First-principles data

Within DFT (r2SCAN), B1 lithium chloride is found to have a cell volume per atom of 16 Å³ per atom. Experimentally, it has a volume of 17.00 Å³/atom (diffraction).